According to PET-OMat-S (machine-learned potential), MnB4 in Pnnm (+1.5% uniaxial strain along [100]) has a mean atomic volume of 7.2 A^3/atom. In experiments on unstrained MnB4 (C2/m), the volume is 7.33 Å³/atom (diffraction). At the HSE12 level, Pd6BiTe2 in I4mm shows a mean atomic volume of 19.5 A^3/atom. According to PET-OMAD-S (machine-learned potential), Na3LiB4C4 in P-6m2, no. 187 has a mean atomic volume of 9.1 A^3/atom. At the SevenNet-l3i5 (machine-learned potential) level, YMnFeGe2 in I-4m2 (+0.75% biaxial strain in the (001) plane) shows a mean atomic volume of 16.7 A^3/atom.